DFT results

GaY4N5 [R-3m]; PET-MAD-S 1.6 (machine-learned potential); atomic volume: 13.6 Å³ per atom
Sn3GeSi2N8 [Pm], (001) in-plane biaxial strain of -3.6%; DFT (PBEsol); atomic volume: 12.6 Å³ per atom
PdCo3 [P-3m1], uniaxially strained by +1.5% along [0001]; PET-OMat-S (machine-learned potential); strain energy per atom: 2.157 meV/atom; longitudinal stress in uniaxial tension (+) or compression (−): 3.736 GPa
Rb2TeI6 [Fm-3m]; DFT (PBEsol); lowest optical phonon frequency at Γ (imaginary shown as negative): -27.02 cm-1
In4CN3 [Pm-3m]; PET-OMat-S (machine-learned potential); atomic volume: 13.3 Å³ per atom
AlGaMn4P4 [C2/m]; r2SCAN meta-GGA; net magnetic moment μ: 0.76 Bohr magnetons per atom
Sn2AuCu2Ag3 [R3m]; DFT (PBEsol); atomic volume: 17.0 Å³ per atom
ZrCdO2Br2 [P4mm], under 4 GPa; DFT-LDA; effective mass of electrons: 0.34 m_e
Cd2Ru2LaB [P4/mmm], (001) in-plane biaxial strain of +4.5%; optB88-vdW; computed Eg: 0.00 eV
Nb6CN2 [P-3m1], (0001) in-plane biaxial strain of -3%; MACE-MPA-0 (machine-learned potential); strain energy per atom: 31.12 meV/atom; mean in-plane stress σ∥ (positive = tensile): -12.21 GPa
ZnCdMg2S4 [P4mm], under 3 GPa; DFT (PBEsol); atomic volume: 17.1 Å³ per atom
rutile MgF2; DFT (PBE); enthalpy of formation: -3.55 eV/atom; vs expt.: formation enthalpy -1100 kJ/mol
BaAl2HfO6 [R32]; r2SCAN meta-GGA; effective mass of electrons: 0.60 m_e
AlRuLa2O6 [I4/m]; DFT (PBE) (remark: doubtful: it includes the strain energy of another functional's geometry); enthalpy of formation: -2.63 eV/atom
GeC [P3m1], -4.5% biaxial (0001) strain at constant perpendicular cell length; r2SCAN meta-GGA; nearest-neighbor distance averaged over all atoms: 1.909 Å; min. Ge–1NN distance: 1.908 Å; longest Ge–neighbour distance in the first coordination sphere: 1.954 Å
SiC [P-6m2]; r2SCAN meta-GGA (remark: doubtful: it includes the strain energy of another functional's geometry); ΔE (vs. P3m1 phase): 1479 meV/atom
K2YCuI6 [Fm-3m]; DFT (PBE); atomic volume: 41.1 Å³ per atom
Hg4ZnSe5 [R3m]; Stillinger-Weber (force field); atomic volume: 26.9 Å³ per atom
Ge [I4/mmm], I4/mmm before relaxation; PBEsol+SOC; electronic density of states near the Fermi level (within about 0.4 eV): 0.453 states/eV per atom
Ni2Co2Ti3Si5 [Pmm2]; AM05 (remark: doubtful: it includes the strain energy of another functional's geometry); enthalpy of formation: -0.62 eV/atom
MoSTe, sheet, +3% biaxial strain in its plane; DFT (PBEsol) (remark: doubtful); VBM depth below vacuum: 4.40 eV
SnPb2Se4 [Ama2], fixed Pb2SnS4 cell; PBE0@PBE; computed Eg: 2.19 eV
BaFI [P4/nmm], fixed BaFBr cell; HSE06@PBE; computed Eg: 4.37 eV
Pd4Al3Sn [R3]; r2SCAN meta-GGA; atomic volume: 15.4 Å³ per atom
luzonite-type In0.25Ga0.75As; PET-OMAD-S (machine-learned potential); enthalpy of formation: -0.27 eV/atom
PtSnHf2S8 [P2/m], uniaxially strained by -2.4% along [100]; PET-OMAD-S+D3(BJ) (machine-learned potential); atomic volume: 19.4 Å³ per atom
beta-Ge3N4 [P63/m], +2% uniaxial strain along [0001]; GLLB-SC; computed Eg: 3.09 eV
orthorhombic GeS [Pnma], uniaxially strained by +2% along [001]; rev-vdW-DF2 (remark: doubtful); harmonic mean of the directional hole effective masses: 0.474 m_e; vs expt.: unstrained GeS (orthorhombic layered, Pnma): hole mass 2.44 m_e (along c, 77 K, ARPES)
BeCa2F6 [Immm]; PBE+D3(BJ); enthalpy of formation: -3.48 eV/atom
ceria (CeO2) [Fm-3m], -0.5% biaxial strain in the (001) plane; RPBE; computed Eg: 1.97 eV; vs expt.: unstrained CeO2 (Fm-3m): band gap 3.2 eV (bulk)
TiSi [P63/mmc]; DFT (PBEsol); bulk elastic modulus: 115 GPa
AlYBN3 [P3m1]; r2SCAN meta-GGA (remark: without LO-TO splitting); top zone-centre optical mode: 1068 cm-1